zinc-blende GaN [F-43m] | PBEsol | computed smallest valence-to-conduction band gap at the same k-point: 1.739 eV [experiment: band gap = 3.3 eV (zincblende, 0 K, direct)]
calcium fluoride [Fm$\bar{3}$m, no. 225] | RPBE | computed smallest valence-to-conduction band gap at the same k-point: 7.348 eV [experiment: smallest direct gap = 11.7 eV (fluorite, single crystal, Γ15-Γ1 interband transition, above exciton peak, reflection spectra)]
InBN2 [P-4m2], -3% biaxial strain in the (001) plane, other dimensions held | r2SCAN | strain energy: 29.29 meV per atom | mean biaxial stress (tension positive): -16.38 GPa
half-Heusler ScNiSb [F-43m], +1.2% uniaxial strain along [001] | PET-OMat-S+D3(BJ) (machine-learned potential) | average κ$_L$ at 300 K: 14.87 W/m-K | 300 K lattice thermal conductivity (LTC) transverse to the c axis: 15.25 W/m-K | lattice thermal conductivity κ$_L$ along c at 300 K: 14.12 W/m-K | average lattice thermal conductivity of the isotopically pure crystal at 300 K: 15.38 W/m-K [experiment: unstrained ScNiSb (F-43m): thermal conductivity = 8.1 W/(m K) (295 K, measured total)]
ZrTiN2 [P4/mmm], 1 + 1 superlattice | PBE | electronic DOS in a window of about ±0.4 eV centered on the Fermi energy: 0.427 states/eV per atom
AlNi$_2$Ti [Fm$\bar{3}$m, no. 225] | EAM (force field) | volume: 13.9 Å^3/atom
Cd$_2$SrGe$_2$ [I4/mmm, no. 139] | PET-OMAD-S (machine-learned potential) | elastic constant C$_{44}$: 15.07 GPa | Poisson's ratio from the Hill-averaged bulk and shear moduli: 0.343 | polycrystalline P-wave velocity: 3.334 km s⁻¹ | polycrystalline transverse sound velocity: 1.629 km s⁻¹ | Debye temperature (elastic): 190.9 K
rosiaite (lead metaantimonate), at a pressure of 3 GPa | LDA (VWN) | computed smallest valence-to-conduction band gap at the same k-point: 2.273 eV
lime (CaO), ε_[001] = -1.5%, uniaxial | PBEsol | density: 3.466 g/cc | mean distance to the closest neighbouring atom: 2.348 angstrom | shortest Ca nearest-neighbour distance: 2.348 angstrom | longest Ca bond length in the first coordination shell: 2.392 angstrom | average strain perpendicular to the loading direction: 0.320 % [experiment: unstrained CaO (Fm-3m): density = 3.35 g/cm³ (theoretical density)]
AgAl3 [P-6m2] | PET-OMAD-S (machine-learned potential) | volume: 16.2 Å^3/atom
In$_2$SnNi$_3$ [P$\bar{6}$m2, no. 187] | PBEsol | B$_0$: 124 GPa
lanthanum aluminum germanide [I4$_1$md, no. 109], (001) plane strained biaxially by +2.4% | revPBE+D3(BJ) | volume: 23.3 Å^3/atom [experiment: unstrained LaAlGe (I41md): volume = 23.23 Å³/atom (diffraction)]
cadmium cyanamide [R$\bar{3}$m, no. 166], at a pressure of 10 GPa | PET-MAD-S 1.6 (machine-learned potential) | volume: 12.0 Å^3/atom [experiment: CdCN2 (R-3m) at ambient pressure: volume = 13.10 Å³/atom (diffraction)]
half-Heusler BiCuMg [F$\bar{4}$3m, no. 216] | PET-OMAD-S (machine-learned potential) | volume: 21.2 Å^3/atom
wurtzite ZnO [P63mc], at 7.5 GPa | PBE | m$_e$*: 0.17 m_e [experiment: ZnO (hexagonal, P63mc) at ambient pressure: electron mass = 0.27 m_e (300 K)]
β-Sn [I41/amd], +2.4% biaxial strain in the (001) plane, other dimensions held | PBEsol (remark: without LO-TO splitting) | maximum zone-center phonon frequency (no LO-TO splitting): 114 cm^-1 [experiment: unstrained Sn (beta-Sn, body-centred tetragonal, I41/amd): highest zone-centre phonon = 125.1 cm⁻¹ (300 K, Raman scattering)]